Calculated properties

ZrPd2Au in I4/mmm, at 20 GPa by PET-OMat-S (machine-learned potential) => volume 15.5 Å³/atom
CaYCo2Ge2 in P-3m1 by PET-OMat-S (machine-learned potential) (remark: doubtful: it relaxed to a cell whose proportions differ from the given one's by over 8%) => volume 19.3 Å³/atom
ZnAlBS₄ in I4̄ by r2SCAN+D4 => calculated smallest direct gap 3.525 eV
HfTiP in P6̄2m by PET-MAD-S 1.6 (machine-learned potential) => volume 16.1 Å³/atom
BeZn₃SeTe₃ in Amm2 by hybrid DFT (HSE06) => calculated smallest direct gap 2.106 eV
SrLaO₄ in Cm, +0.75% biaxial strain in the (100) plane by TPSS (remark: doubtful: the average over energy may be far from the value at the Fermi level itself, and can even change the other way) => density of states within about 0.2 eV of the Fermi level 1.164 states/eV per atom
Ca₄N₂ClI in P6̄m2 by hybrid DFT (HSE06) (remark: without LO-TO splitting) => highest zone-center phonon frequency 497 cm-1
NaInS₂ in R3̄m by DFT (PBEsol) (remark: without LO-TO splitting) => highest zone-center phonon frequency 284 cm-1; vs experimental value: NaInS2 (rhombohedral layered, R-3m): highest zone-centre phonon = 293 cm⁻¹ (film, 300 K, Raman)